First-principles data

Ti2PdAu (Pmm2, No. 25), +0.75% uniaxial strain along [001]
functional: GGA-PBEsol
average volume per atom: 16 Å³ per atom

oP10-iron tetraboride, -1.5% biaxial strain in the (010) plane
functional: GGA-PBE
theoretical energy band gap: 0.0 eV
measured: unstrained FeB4 (Pnnm): band gap = 0 eV (a metal, no gap)

Mg2CrSO8 (Amm2, No. 38)
functional: GGA-PBEsol
remark: doubtful
electron effective mass m*: 2.64 m_0

Y3Sc3InN7 (R3m, No. 160)
functional: GGA-PBEsol
remark: doubtful: the gap is so narrow that the bands may be inverted
hole effective mass mh* harmonically averaged over directions: 0.639 m_0

ordered Ge0.4Si0.6 (R3m, No. 160), +3% biaxial strain in the (0001) plane, other dimensions held
functional: GGA-PBEsol
theoretical smallest direct gap: 0.349 eV

SnGeO4 (Cmmm), +3% biaxial strain in the (001) plane
functional: GW (G₀W₀@PBE)
theoretical energy band gap: 2.3 eV

Mg2Zn2SeTe3 (Pmm2)
functional: PET-MAD-S 1.6 (machine-learned potential)
average volume per atom: 29 Å³ per atom

stannous oxide, 2D slab
functional: PBE+SOC
theoretical smallest direct gap: 3.091 eV

ordered Ge0.5Sn0.5SSe, 2D slab, +2.4% biaxial strain in its plane
functional: PET-OMAD-S (machine-learned potential)
wavenumber of the lowest-lying optical phonon at the Brillouin zone centre (negative if imaginary): 72.47 1/cm

FeRhNi2 (Pmm2, No. 25)
functional: MACE-MPA-0 (machine-learned potential)
wavenumber of the lowest-lying optical phonon at the Brillouin zone centre (negative if imaginary): 126.7 1/cm

ordered Mg0.75Cd0.125Zn0.125O (P2/m, No. 10), +1% biaxial strain in the (010) plane
functional: GGA-PBEsol
average volume per atom: 10 Å³ per atom

SnVS2Se2 (P-6m2)
functional: PBE+D3(BJ)
near-Fermi-level density of states (DOS, window half-width ≈ 0.2 eV): 0.273 states/eV per atom
spin polarization near the Fermi level: -46.00 %
maximum atom-resolved spin moment: 0.909 μB

LuTaO4 (P-4m2)
functional: MACE-MPA-0 (machine-learned potential)
wavenumber of the lowest-lying optical phonon at the Brillouin zone centre (negative if imaginary): -123.7 1/cm

Sr2TiSnO6 (P4mm), +0.75% biaxial strain in the (001) plane
functional: GGA-PBE
electron effective mass m*: 3.01 m_0

delafossite AgTaN2, +0.5% biaxial strain in the (11-20) plane
functional: r²SCAN
lattice parameter c: 19.00 Å
density ρ: 9.692 g/cm³
mean nearest-neighbour distance: 2.102 Å
minimum first-shell distance around Ag: 2.111 Å
distance from Ag to its farthest first-shell neighbor: 2.111 Å
(11-20) out-of-plane strain: -0.249 %
measured: unstrained AgTaN2 (R-3m): a = 3.141, c = 18.81 Å (powder)

NaAu4Sb2 (R-3m, No. 166)
functional: r²SCAN
formation energy: -0.1 eV atom⁻¹

RuMo (R-3m, No. 166)
functional: GGA-PBE
density ρ: 11.03 g/cm³
mean nearest-neighbour distance: 2.755 Å
length of lattice vector a: 2.761 Å
lattice parameter c: 13.48 Å
average Ru-site bond length (12 nearest neighbors): 2.758 Å

ordered AlAs0.75Sb0.25 (Cm, No. 8)
functional: SevenNet-l3i5+D3(BJ) (machine-learned potential)
wavenumber of the lowest-lying optical phonon at the Brillouin zone centre (negative if imaginary): 59.80 1/cm

TiSnS2Se2, 2D slab
functional: GGA-PBEsol
remark: doubtful
ionisation energy: 6.0 eV

layered lithium cobaltate (R-3m, No. 166)
functional: GGA-PBEsol
length of lattice vector a: 2.816 Å
lattice parameter c: 13.80 Å
density ρ: 5.145 g/cm³
mean nearest-neighbour distance: 1.951 Å
measured: a = 2.817, c = 14.059 Å (powder), density = 5.05 g/cm³ (layered rhombohedral)

CoC2N2S2, 2D slab
functional: rSCAN
maximum atom-resolved spin moment: 0.824 μB

ordered GaP0.5As0.5 (P3m1, No. 156), P3m1 order with 33% unlike pairs
functional: PET-OMat-S (machine-learned potential)
average volume per atom: 22 Å³ per atom

Ba2AlTaO6 (Fm-3m), started as R-3
functional: r2SCAN+D3(BJ)
GH: 109.4 GPa
Young's modulus (Voigt–Reuss–Hill average): 273.4 GPa
C11: 280.1 GPa
C12: 133.2 GPa
C44: 142.9 GPa

CoBi2O4 (P4_2/mbc, No. 135)
functional: PBE+U
average volume per atom: 17 Å³ per atom

ordered Si0.5Ge0.5 (P6_3/mmc, No. 194)
functional: DFT-LDA
near-Fermi-level density of states (DOS, window half-width ≈ 0.2 eV): 0.356 states/eV per atom
⟨vF⟩: 11.16 10⁵ m/s
GH: 32.28 GPa
Young's modulus (Voigt–Reuss–Hill average): 85.90 GPa
relative energy E_rel (reference: P-6m2 structure): 319.8 meV/atom
Poisson's ratio (Hill): 0.330

Au5Sb (R32)
functional: vdW-DF2
formation energy: 0.1 eV atom⁻¹

L11 PtCu
functional: GGA-PBE
average volume per atom: 14 Å³ per atom

ordered In0.25Ga0.5Al0.25Sb (Cm, No. 8), +0.5% uniaxial strain along [100]
functional: GGA-PBE
average volume per atom: 32 Å³ per atom

Sr2MnSnO6 (I4/m, No. 87)
functional: GGA-PBE
net magnetic moment μ: 0.3 μ_B/atom

ordered W0.5Mo0.5Te2 (P2_1/m, No. 11), +4.5% shear strain between [100] and [010]
functional: PBE+D3(BJ)
near-Fermi-level density of states (DOS, window half-width ≈ 0.4 eV): 0.335 states/eV per atom
total energy per atom referenced to zero strain: 8.256 meV/atom
shear stress: 2.403 GPa

InGa2N3 (I-4m2, No. 119), +1% uniaxial strain along [001]
functional: PET-OMat-S (machine-learned potential)
total energy per atom referenced to zero strain: 0.589 meV/atom
σ_uniaxial (tensile > 0): 1.439 GPa

dinickel silicide (Pnma, No. 62)
functional: GGA-PBEsol
distance from Ni to its farthest first-shell neighbor: 2.678 Å